Calculated properties

gadolinium oxide fluoride (space group R-3m)
functional: DFT-PBE
enthalpy of formation: -3.79 eV/atom
experiment: formation enthalpy -1201 kJ/mol (powder, 298 K, oxide melt drop solution calorimetry)

chalcopyrite copper indium disulfide
functional: DFT-HSE06
enthalpy of formation: -0.64 eV/atom
experiment: formation enthalpy -222 kJ/mol (give or take 0.034, from 902 to 1,110 K, by Knudsen-cell mass spectrometry)

CrFe3O6 (space group P1)
functional: r2SCAN+U
enthalpy of formation: -1.82 eV/atom

Br4MnNi (space group P21212)
functional: r2SCAN+U+rVV10
enthalpy of formation: -0.89 eV/atom